Calculated properties

Within GW (G0W0@PBE), β-cristobalite silica [#122] (under 8 GPa) is found to have a calculated smallest direct gap of 9.886 eV. As measured, SiO2 (P42/mnm) at ambient pressure has an optical gap of 8.75 eV (single crystal, 290 K, optical absorption threshold). zinc-blende gallium arsenide (under 2 GPa) was studied in PBE0, where its calculated smallest direct gap equals 2.162 eV. Experimentally, GaAs (F-43m) at ambient pressure has a band gap of 1.42 eV (298 K, direct). rock-salt SrSe [Fm-3m] (at 4 GPa) was studied in PBEsol0, where its calculated smallest direct gap equals 4.505 eV. In experiments on SrSe (NaCl structure, Fm-3m) at ambient pressure, the smallest direct gap is 4.47 eV (2 K, at X). Within r²SCAN, ordered Sc0.5In0.5N [#123] ([001]–[110] shear strain: +3.6%) is found to have a calculated smallest direct gap of 1.184 eV. CaAlSiH [#156] ((0001)-plane biaxial strain: -3%, cell clamped out of plane) was studied in GW (G0W0@PBE), where its calculated smallest direct gap equals 1.852 eV. brucite (MgH2O2) ((0001)-plane biaxial strain: +3%, cell clamped out of plane) was studied in GW (G0W0@LDA), where its calculated smallest direct gap equals 7.243 eV. Within HSE06@PBE, cubic double perovskite barium magnesium tungstate (under 10 GPa) is found to have a calculated smallest direct gap of 4.854 eV. SrGaSiH [#156] ((0001) in-plane biaxial strain of +1%) was studied in PBE0@PBE, where its calculated smallest direct gap equals 2.215 eV. ReSTe [#216] was studied in HSE, where its calculated smallest direct gap equals 1.150 eV. BaScGeH [#156] (constrained to the BaAlGeH lattice) was studied in B3LYP, where its calculated smallest direct gap equals 2.307 eV. zinc-blende ZnO (+1% [001] uniaxial strain) was studied in PBE0@PBE, where its calculated smallest direct gap equals 3.160 eV. In experiments on unstrained ZnO (zinc blende, F-43m), the band gap is 3.27 eV. TiSiC2 [P3m1] (+2% uniaxial strain along [0001]) was studied in HSE, where its calculated smallest direct gap equals 1.733 eV.